Computed values

With B3LYP, we obtain for cubic perovskite SnBaO3 a calculated direct gap Eg^dir of 2.81 eV. Experimentally, it has a smallest direct gap of 3.1 eV (cubic perovskite, single crystal, optical transmission).
With SCAN, we obtain for zero-dimensional perovskite PbCs4Br6 (R-3c) an enthalpy of formation of -1.77 eV atom⁻¹.
With r²SCAN0, we obtain for GdCd4O(BO3)3 (Cm) (on the r2SCAN structure) a calculated energy gap of 4.80 eV.
With DFT (PBEsol), we obtain for hexagonal La2O2S (P-3m1) an enthalpy of formation of -3.22 eV atom⁻¹. Experimentally, it has a formation enthalpy of -1724 kJ/mol (powder, average of compiled experimental values).